Crystal	Space group	System	Functional	Remark	Result	experiment
K2SbBr5	C2	-	DFT (r2SCAN)	-	average high-frequency dielectric constant 2.926; mean long-wavelength refractive index 1.711	-
SrLa2S2F4	I4/mmm	-0.5% biaxial strain in the (001) plane	r2SCAN+rVV10	-	cell volume per atom 17.8 Å³ per atom	-
LaAlTe2	P1, triclinic	-	DFT-PBEsol	-	calculated E_gap 0.31 eV	-
PrRuSi	P4/nmm, tetragonal	on the lattice of PrCoSi	DFT (r2SCAN)	4f moments left out	DOS within ~0.2 eV of E_F 0.739 states/eV per atom; largest on-site spin moment 0.000 Bohr magnetons	unstrained PrRuSi (P4/nmm): ordered moment = 2.67 μB (for Pr, neutron diffraction)